DFT results

Task: estimate the DFT-PBEsol result for Mg₂Si (dimagnesium silicide) (space group Fm3̄m, No. 225) (biaxially strained by -2.4% in the (001) plane) (remark: doubtful).
Answer: ν_VRH 0.194
Experiment gives unstrained Mg2Si (Fm-3m) a Poisson's ratio of 0.18.

Q: What does DFT-PBEsol give for 3C-carborundum (space group F4̄3m, No. 216) ([001] axis strained uniaxially by -1%)?
A: The ν_VRH is 0.174, the longitudinal sound speed in the polycrystalline material is 12.13 km/s, the transverse elastic wave velocity in the polycrystal is 7.620 km/s and the θ_D from elastic constants is 1149 K.
When SiC (P63mc) is measured, the transverse speed of sound is 7.62 km/s (ceramic, pressureless sintered Regular Hexoloy, residual porosity, density 3.152 g/cm3, ultrasonic). When unstrained SiC (3C (β), F-43m) is measured, the Poisson's ratio is 0.14. When unstrained SiC (3C, F-43m) is measured, the Debye temperature is 1200 K. When unstrained SiC (cubic, F-43m) is measured, the longitudinal speed of sound is 11.2 km/s.

Task: estimate the DFT (LDA) result for NaCl-type scandium monoarsenide.
Answer: ν_VRH 0.247, longitudinal sound speed in the polycrystalline material 5.914 km/s, transverse elastic wave velocity in the polycrystal 3.428 km/s and θ_D from elastic constants 422.9 K

Task: estimate the DFT-PBEsol result for cubic cobalt diselenide.
Answer: ν_VRH 0.242, longitudinal sound speed in the polycrystalline material 5.583 km/s, transverse elastic wave velocity in the polycrystal 3.259 km/s and θ_D from elastic constants 429.8 K
Experiment gives CoSe2 (Pa-3) a Debye temperature of 345 K (calorimetric, low-temperature specific heat).

Task: estimate the DFT (LDA) result for rock-salt NaF (space group Fm-3m).
Answer: ν_VRH 0.249, longitudinal sound speed in the polycrystalline material 6.069 km/s, transverse elastic wave velocity in the polycrystal 3.508 km/s and θ_D from elastic constants 512.6 K
As measured, it has a Poisson's ratio of 0.24 (single crystal, 300 K, isotropic average of handbook single-crystal elastic constants), a longitudinal speed of sound of 5.66 km/s (rock salt, polycrystal), a transverse speed of sound of 3.33 km/s (cubic, single crystal, 298 K) and a Debye temperature of 492 K (NaCl structure, from elastic constants, near 0 K).

Q: What does DFT-PBEsol give for beta-plumbous fluoride (external pressure of 15 GPa)?
A: The ν_VRH is 0.433, the longitudinal sound speed in the polycrystalline material is 4.301 km/s, the transverse elastic wave velocity in the polycrystal is 1.474 km/s and the θ_D from elastic constants is 203.1 K.
Experiment gives PbF2 (fluorite, Fm-3m) at ambient pressure a Poisson's ratio of 0.334 (single crystal, 298 K, Hill average of single-crystal constants, resonance), a longitudinal speed of sound of 3.407 km/s (single crystal, 298 K, Hill average of single-crystal constants, resonance), a transverse speed of sound of 1.717 km/s (single crystal, 300 K, Hill average of single-crystal constants, ultrasonic pulse) and a Debye temperature of 218.8 K (single crystal, 298 K, from elastic constants, from Hill average velocities, resonance).

Task: estimate the DFT-PBEsol result for Au1 Li3 O1 (space group Pm3̄m, No. 221).
Answer: ν_VRH 0.238, longitudinal sound speed in the polycrystalline material 4.027 km/s, transverse elastic wave velocity in the polycrystal 2.362 km/s and θ_D from elastic constants 341.4 K

Q: What does DFT-PBE give for antifluorite dirubidium sulfide (space group Fm3̄m, No. 225)?
A: The ν_VRH is 0.293, the longitudinal sound speed in the polycrystalline material is 3.028 km/s, the transverse elastic wave velocity in the polycrystal is 1.639 km/s and the θ_D from elastic constants is 159.2 K.

Q: What does DFT-PBE give for rock-salt PbSe (space group Fm-3m)?
A: The ν_VRH is 0.256, the longitudinal sound speed in the polycrystalline material is 3.248 km/s, the transverse elastic wave velocity in the polycrystal is 1.861 km/s and the θ_D from elastic constants is 198.2 K.
Measurements on it find a Poisson's ratio of 0.29 (300 K, ultrasonic pulse-echo), a longitudinal speed of sound of 3200 m/s (300 K, ultrasonic pulse-echo), a transverse speed of sound of 1750 m/s, or 1.75 km/s (300 K, ultrasonic pulse-echo) and a Debye temperature of 138 K (cubic, single crystal).

Task: estimate the DFT-PBEsol result for cubic BAs (space group F-43m).
Answer: ν_VRH 0.148, theoretical Vickers hardness (H_v, empirical model) 19.48 GPa, longitudinal sound speed in the polycrystalline material 7.713 km/s, transverse elastic wave velocity in the polycrystal 4.957 km/s and θ_D from elastic constants 679.7 K
Experiment gives BAs (F-43m) a Poisson's ratio of 0.22 (cubic), a microindentation hardness of 19 GPa and a Debye temperature of 800 K (zincblende).

Task: estimate the DFT-PBEsol result for As1 Ca3 Cl3 (space group Pm3̄m, No. 221) (using the Ca₃PCl₃ cell parameters).
Answer: ν_VRH 0.245, longitudinal sound speed in the polycrystalline material 5.534 km/s, transverse elastic wave velocity in the polycrystal 3.215 km/s and θ_D from elastic constants 361.2 K

Task: estimate the DFT-PBEsol result for rock-salt sodium iodide.
Answer: ν_VRH 0.273, longitudinal sound speed in the polycrystalline material 2.781 km/s, transverse elastic wave velocity in the polycrystal 1.553 km/s and θ_D from elastic constants 160.6 K
In the lab, it shows a Poisson's ratio of 0.27 (polycrystal, 298 K), a longitudinal speed of sound of 2.731 km/s (NaCl structure, polycrystal, derived from elastic constants and density, VRH average), a transverse speed of sound of 1.518 km/s (NaCl structure, polycrystal, derived from elastic constants and density, VRH average) and a Debye temperature of 167.5 K (from elastic constants, limit at 0 K).